DFT results

Crystal & Space group & Case & Theory & Remark & Result & experiment \\
\hline
CdO & F-43m & - & MACE-MPA-0 (machine-learned potential) & - & E$_{form}$ -1.1 eV/atom & CdO (Fm-3m): formation enthalpy -254.6 kJ/mol (298 K) \\
wurtzite gallium phosphide & No. 186 & - & r2SCAN & - & average volume per atom 21 A^3/atom & GaP (F-43m): volume 20.24 Å³/atom (diffraction) \\
Sr2AgAuP2 & P-6m2 & - & optB88-vdW & - & calculated E$_{g}$ 0.0 eV & - \\
wolframite-type scandium niobate & - & -2% equibiaxial strain in (001) & PBEsol & - & calculated minimum direct band gap 3.597 eV & unstrained ScNbO4 (monoclinic wolframite-type, P2/c): band gap 4.8 eV (powder, UV-vis diffuse reflectance) \\
C2 W1 Zr1 & No. 25 & - & PBE & - & average volume per atom 12 A^3/atom & - \\
N2 O1 Sn2 Ti1 & No. 139 & - & PBEsol & - & DOS near E$_{F}$ (about ±0.2 eV) 0.340 states/eV per atom & - \\
Mg1 O3 Zn2 & No. 12 & - & PBE0@PBE & - & calculated minimum direct band gap 4.176 eV & Mg1 O3 Zn2 (alloy, P63mc): band gap 3.99 eV (film, optical transmission) \\
Nb1 S4 Ti1 & - & 2D sheet, lattice parameters set to NbWS$_{4}$ values & RPBE & - & total magnetic moment per atom 0.2 μB/atom & - \\
Ni3 Ru1 Si8 & No. 123 & - & PBE & - & density ρ 5.028 g/cc; average distance from each atom to its closest neighbor 2.361 Å; unit-cell parameter a 3.889 Å; unit cell dimension c 10.96 Å; ⟨d$_{NN}$⟩ (Ru site, 8-fold coordination) 2.433 Å & - \\
Ti2O3 & R-3m & - & GW (G0W0 from PBE) & - & calculated minimum direct band gap 2.426 eV & - \\
TaMoSe4 & P-6m2 & - & PBE+D3(BJ) & - & ρλ figure of merit for basal-plane transport 22.14 10⁻¹⁶ Ω m²; ρ$_{0λ}$ along c 243.9 10⁻¹⁶ Ω m²; Hill-averaged Poisson ratio 0.240 & - \\
niobium disulfide & No. 164 & - & PET-MAD-S 1.6 (machine-learned potential) & doubtful: it includes the strain energy of another functional's geometry & E$_{form}$ -1.2 eV/atom & NbS2 (phase not stated): formation enthalpy -356 kJ/mol (298.15 K) \\
antifluorite magnesium plumbide & - & (001)-plane biaxial strain: +1.5%, cell clamped out of plane & PBE & - & lowest optical phonon frequency at Γ (imaginary shown as negative) 155.0 cm⁻¹ & - \\
wurtzite AlN & P63mc & - & PBE & - & calculated E$_{g}$ 4.1 eV & band gap 6.2 eV (2H, direct) \\
ordered WS$_{1.5}$Se$_{0.5}$ & - & 2D sheet, in-plane ε$_{xx}$ = ε$_{yy}$ = -2% & HSE06 & doubtful & ionisation energy 6.1 eV & - \\
rhodplumsite (Rh$_{3}$Pb$_{2}$S$_{2}$) & - & - & PBEsol & - & DOS near E$_{F}$ (about ±0.2 eV) 0.531 states/eV per atom & - \\
Sn2SSe3 & P3m1 & -1.5% biaxial strain in the (0001) plane & HSE06@PBE & - & calculated minimum direct band gap 1.519 eV & - \\
Sn2GeSeTe2 & P3m1 & +4.5% shear strain between [1-100] and [0001] & MACE-MPA-0 (machine-learned potential) & - & ΔE vs. the undeformed cell 2.798 meV atom⁻¹; τ$_{shear}$ 0.692 GPa & - \\
ordered Na$_{0.5}$Li$_{0.5}$S & No. 194 & +2.25% equibiaxial strain in (0001) & r2SCAN & - & conduction-band effective mass 0.46 m_0 & - \\
Al1 N3 Sc1 Y1 & No. 12 & - & PET-OMAD-S (machine-learned potential) & - & average volume per atom 11 A^3/atom & - \\
Cr3 Ir1 & No. 223 & uniaxially strained by +0.8% along [110] & PBEsol & - & DOS near E$_{F}$ (about ±0.2 eV) 1.486 states/eV per atom; ΔE vs. the undeformed cell 0.667 meV atom⁻¹; σ$_{uniaxial}$ (tensile > 0) 2.234 GPa & - \\
KGe3P3 & Pmc21 & - & SevenNet-l3i5 (machine-learned potential) & - & isotropic shear modulus μ (Hill approximation) 9.85 GPa; E$_{VRH}$ 24.66 GPa; Hill-averaged Poisson ratio 0.252; v$_{L}$ (polycrystal) 3.032 km s⁻¹; transverse wave speed c$_{T}$ in a polycrystalline solid 1.745 km s⁻¹; Debye temperature Θ$_{D}$ from the average sound velocity 195.6 K & - \\
B1 gallium nitride & - & - & GFN1-xTB (tight binding) & - & bulk modulus B 119 GPa & bulk modulus 208 GPa (NaCl type, high-pressure phase, equation-of-state fit, high-pressure X-ray diffraction) \\
Cd1 Ge1 Mg1 O6 Sn1 & No. 146 & uniaxially strained by -2% along [1$\bar{1}$00] & PBEsol & - & directionally averaged hole effective mass (harmonic mean) 1.885 m_0; ΔE vs. the undeformed cell 3.404 meV atom⁻¹; σ$_{uniaxial}$ (tensile > 0) -4.938 GPa & - \\
Au1 Ga1 & No. 62 & - & r2SCAN+rVV10 & - & DOS near E$_{F}$ (about ±0.2 eV) 0.220 states/eV per atom & - \\
NbSeTe & P3m1 & - & r2SCAN & doubtful: it includes the strain energy of another functional's geometry & E$_{form}$ -0.7 eV/atom & - \\
Li1 Mn2 Na1 O4 & No. 3 & uniaxially strained by -1% along [001] & SevenNet-0+D3(BJ) (machine-learned potential) & - & ΔE vs. the undeformed cell 0.437 meV atom⁻¹; σ$_{uniaxial}$ (tensile > 0) -1.350 GPa & - \\
C3 Ge2 Si4 Sn1 & No. 119 & - & MACE-MPA-0 (machine-learned potential) & doubtful: it relaxed to a cell whose proportions differ from the given one's by over 8% & average volume per atom 15 A^3/atom & - \\
Ge2N2O & Imm2 & - & PBE & - & density ρ 4.404 g/cc; average distance from each atom to its closest neighbor 1.808 Å; unit-cell parameter a 3.101 Å; unit-cell edge length b 9.329 Å; unit cell dimension c 4.933 Å; shortest Ge–X distance (X any atom) 1.782 Å & - \\
Sc5AlN6 & C2/m & -2% biaxial strain in the (001) plane & PBEsol & - & calculated E$_{g}$ 0.0 eV & - \\
TiNbO4 & I-4m2 & - & MACE-MPA-0 (machine-learned potential) & - & average volume per atom 13 A^3/atom & - \\
Ge2 O6 Sn1 Zr1 & No. 160 & under an applied pressure of 3 GPa & HSE06@PBE & - & calculated E$_{g}$ 3.8 eV & - \\